DFT results

## AgAuF4 [I4/mcm]
LDA results
a-axis length: 5.523 Å
unit cell dimension c: 10.59 Å
expt.: a = 5.791, c = 10.817 Å (diffraction)

## TiZrHfN3 [Imm2], neutral vacancy on the N sublattice (site 1 of 3), 30 atoms per supercell, pure elements as reference
rev-vdW-DF2 results
remark: doubtful: it includes the strain energy of another functional's geometry
E_form: 3.55 eV

## 2H-MoS2 [P63/mmc], Re-for-Mo substitution, 1/8 substitution
MACE-MPA-0+D3(BJ) (machine-learned potential) results
substitution energy E_sub: 1.28 eV

## MoSSe [P-3m1], sheet, 2 layers
r2SCAN+D3(BJ) results
average nearest-neighbour interatomic distance: 2.446 Å
vertical distance between the top and bottom atoms: 9.579 Å
average spacing between neighboring layers: 6.365 Å

## 2H-CdI2 [P-3m1], sheet, 2 layers
LDA results
m_h* (harmonic average over directions): 0.565 m_e

## GaInO2 [R3m], two-dimensional (2D) nanosheet, 1-layer-thick film
PBE+D3(BJ) results
CBM effective mass: 0.33 m_e

## GeSiO4 [Cmmm], N substituting for O (next to 2 Ge and 1 Si), 1 in 16
HSE06@PBE results
remark: doubtful
calculated max. energy gap near E_F: 2.651 eV

## Co2NiPtSi8 [P2/m]
PBE results
average distance between Ni and its 8 nearest neighbours: 2.371 Å
average distance between Pt and its 8 nearest neighbours: 2.478 Å